Ni₂SeTe [P-6m2] by PBE → atomic volume 17.1 A^3/atom
vacancy-ordered double perovskite Cl₆Cs₂Pt by LDA → atomic volume 26.4 A^3/atom [experiment: volume = 29.41 Å³/atom (diffraction)]
Cd₅MgS₃Se₃ [P3m1], (0001) biaxial strain, ε = -1% by PBE → atomic volume 27.1 A^3/atom
TaTi₂VSi₄ (tantalum titanium vanadium silicide) [Pmmm], (001) biaxial strain, ε = -2.4% by PBE → atomic volume 14.2 A^3/atom
chalcopyrite AgGaSe2 [I-42d], +0.8% uniaxial strain along [100] by PET-OMat-S (machine-learned potential) → atomic volume 25.8 A^3/atom [experiment: unstrained AgGaSe2 (I-42d): volume = 24.26 Å³/atom (diffraction)]
SSeTi₂ [P-6m2] by PBE → atomic volume 16.1 A^3/atom
wurtzite SZn [P6₃mc] by WC → atomic volume 19.7 A^3/atom [experiment: volume = 19.81 Å³/atom (diffraction)]
WMo3S8 [Pmm2], +1.5% biaxial strain in the (010) plane by MACE-MPA-0+D3(BJ) (machine-learned potential) → atomic volume 18.3 A^3/atom
Mg₂STe [P3m1], (11-20) biaxial strain, ε = -1.2% by PET-OMAD-S (machine-learned potential) → atomic volume 27.2 A^3/atom
LaScAlN₃ (lanthanum scandium aluminum nitride) [P3m1] by r2SCAN → atomic volume 12.4 A^3/atom
InGa3As4 [Cm], -0.8% biaxial strain in the (100) plane by PBE → atomic volume 25.0 A^3/atom
AsH₁₈Na₃P₂ [P-3m1], (10-10) biaxial strain, ε = -0.75% by PET-MAD-S 1.6 (machine-learned potential) → atomic volume 9.1 A^3/atom
L12 Fe₃Ni, (111) biaxial strain, ε = -1.2% by EAM (force field) → atomic volume 10.4 A^3/atom
Al₂NP [P-6m2] by rVV10 → atomic volume 21.2 A^3/atom
BMgNaO₃ [C2/c], uniaxial [100] strain of +1% by PBE → atomic volume 10.4 A^3/atom [experiment: unstrained BMgNaO3 (C2/c): volume = 10.02 Å³/atom (295 K, diffraction)]
NbMoN₂ (niobium molybdenum nitride) [P-3m1], external pressure of 10 GPa by SCAN → atomic volume 10.1 A^3/atom
BaBi2HfO6 [R32] by PBEsol → atomic volume 16.5 A^3/atom
In3GaAs2Sb2 [R3m] by vdW-DF-cx → atomic volume 30.8 A^3/atom
Cu6InBi [Pmm2], +1.5% biaxial strain in the (001) plane by LDA → atomic volume 14.2 A^3/atom
AsIn₃PSb [Cm], (100) biaxial strain, ε = -1.2% by PBEsol → atomic volume 28.5 A^3/atom
BN [P-6m2], uniaxial [11-20] strain of -0.5% by rev-vdW-DF2 → atomic volume 8.8 A^3/atom [experiment: unstrained BN (F-43m): volume = 5.91 Å³/atom (diffraction)]
CuS₂ (copper sulfide) [Pnnm] by PBE+D3(BJ) → atomic volume 15.9 A^3/atom [experiment: CuS2 (P21): volume = 15.46 Å³/atom (293 K, diffraction)]
PtAgCuAl [Pmmm] by optB88-vdW → atomic volume 15.0 A^3/atom
WMo₃Si₈ (tungsten molybdenum silicide) [C2/m], (001) biaxial strain, ε = -0.8% by PBEsol → atomic volume 13.2 A^3/atom
Rb₂NaMnF₆ (rubidium sodium manganese fluoride) [I4/mmm] by PBE+U → atomic volume 16.1 A^3/atom [experiment: volume = 15.15 Å³/atom (diffraction)]
intermetallic WCu [P4/nmm] by PBEsol → atomic volume 13.9 A^3/atom
Tl6PSbO6 [Cm] by PBE → atomic volume 25.0 A^3/atom
Pb₅Se₃Te₂ [C2/m], (001) biaxial strain, ε = +0.5% by PET-MAD-S 1.6 (machine-learned potential) → atomic volume 32.0 A^3/atom
intermetallic Zr₄Mo₅Fe₃ [C2/m] by EAM (force field) → atomic volume 16.4 A^3/atom
intermetallic RhAl₂ [Fm-3m] by MS2 → atomic volume 16.5 A^3/atom
TaNbAl6 [P4/mmm] by PET-OMat-S (machine-learned potential) → atomic volume 16.0 A^3/atom
Cd₂Mg₂SeTe₃ [Cm] by PET-OMAD-S+D3(BJ) (machine-learned potential) → atomic volume 30.8 A^3/atom